Simulation summary

We ran r2SCAN on ZnTeO₃ [Pbca] and found that its mean atomic volume is 14.4 Å^3/atom. When it is measured, the volume is 14.46 Å³/atom (diffraction).
We ran r2SCAN on Sr5Hg2 [C2/c] and found that its mean atomic volume is 42.6 Å^3/atom.
When defect chalcopyrite ZnGa₂Te₄ [I4̄] is calculated with r2SCAN, the mean atomic volume is 30.8 Å^3/atom.
When CaCuSeF [P4/nmm] is calculated with r²SCAN+rVV10, the mean atomic volume is 16.1 Å^3/atom.
We ran r2SCAN on AlTi₃N₂ [P6₃/mmc] and found that its mean atomic volume is 11.8 Å^3/atom.
When NaLiMgS₂ [P3m1] is calculated with r2SCAN, the mean atomic volume is 19.5 Å^3/atom.
We ran r2SCAN on Mg₂ScCr₃S₈ [R3̄m] and found that its mean atomic volume is 19.5 Å^3/atom.
We ran r2SCAN on SrIn₃ [P6₃/mmc] and found that its mean atomic volume is 28.9 Å^3/atom.
We ran r2SCAN on Mn3FeAl4 [P4/mmm] and found that its mean atomic volume is 13.6 Å^3/atom.
When NbSiO₄ [Pmmn] is calculated with HSE06, the mean atomic volume is 11.6 Å^3/atom.
We ran r2SCAN on SrPd₂Bi₂ [P2₁/m] and found that its mean atomic volume is 25.6 Å^3/atom.
When Hf₂VIr₃ [R3̄m] is calculated with r2SCAN, the mean atomic volume is 16.3 Å^3/atom.
We ran r2SCAN on pyrite-type PbO₂ and found that its mean atomic volume is 12.9 Å^3/atom. Experiment gives PbO2 (P42/mnm) a volume of 13.87 Å³/atom (diffraction).
We ran r2SCAN on Mn₂AlC [P6₃/mmc] and found that its mean atomic volume is 11.3 Å^3/atom.
We ran r2SCAN on Bi₂RuO₆ [P4₂/mnm] and found that its mean atomic volume is 13.8 Å^3/atom.
When Ca₃AgSn₃ [Imm2] is calculated with r2SCAN, the mean atomic volume is 29.2 Å^3/atom.
We ran r2SCAN on Ca₅VO₆ [C2/m] and found that its mean atomic volume is 13.0 Å^3/atom.
When ScRu2P2 [I4/mmm] is calculated with r2SCAN, the mean atomic volume is 14.7 Å^3/atom.
We ran r2SCAN on Hf₂TiO₆ [C2/c] and found that its mean atomic volume is 10.9 Å^3/atom.
We ran r2SCAN on Cu₄TiTe₄ [P4̄3m] and found that its mean atomic volume is 23.8 Å^3/atom.
We ran r²SCAN+rVV10 on Ga₂Te₃ [Cc] and found that its mean atomic volume is 31.4 Å^3/atom.
We ran r2SCAN on Ta6Ga5 [P63/mmc] and found that its mean atomic volume is 16.9 Å^3/atom.
When Ga₂BP₃O₁₂ [P6₃/m] is calculated with r²SCANh, the mean atomic volume is 11.1 Å^3/atom.
When Ge₂VO₆ [P4₂/mnm] is calculated with r²SCAN+U, the mean atomic volume is 9.5 Å^3/atom.
When PbNiF₆ [R3̄] is calculated with r²SCAN+U, the mean atomic volume is 13.4 Å^3/atom. As measured, it has a volume of 13.71 Å³/atom (diffraction).
When wurtzite AlSb [P6₃mc] is calculated with r²SCAN+rVV10, the mean atomic volume is 29.2 Å^3/atom. As measured, AlSb (F-43m) has a volume of 28.86 Å³/atom (diffraction).
We ran HSE06+D3 on Rb₂Se₂O₅ [P1] and found that its mean atomic volume is 19.7 Å^3/atom.
When CaCrF₅ [C2/c] is calculated with r²SCAN+U, the mean atomic volume is 14.1 Å^3/atom. Experiment gives it a volume of 14.11 Å³/atom (diffraction).
We ran r²SCANh on Mg₂Si₂Sb₃P [C2] and found that its mean atomic volume is 27.3 Å^3/atom.
When GeTe₂ [P3̄m1] is calculated with optB86b-vdW, the mean atomic volume is 27.6 Å^3/atom.
We ran r²SCAN+rVV10 on CaTe [F4̄3m] and found that its mean atomic volume is 43.7 Å^3/atom. In the lab, CaTe (Fm-3m) shows a volume of 31.93 Å³/atom (diffraction).
We ran r²SCAN+rVV10 on BiVO₄ [Pnna] and found that its mean atomic volume is 12.7 Å^3/atom. As measured, BiVO4 (Pbcn) has a volume of 13.51 Å³/atom (diffraction).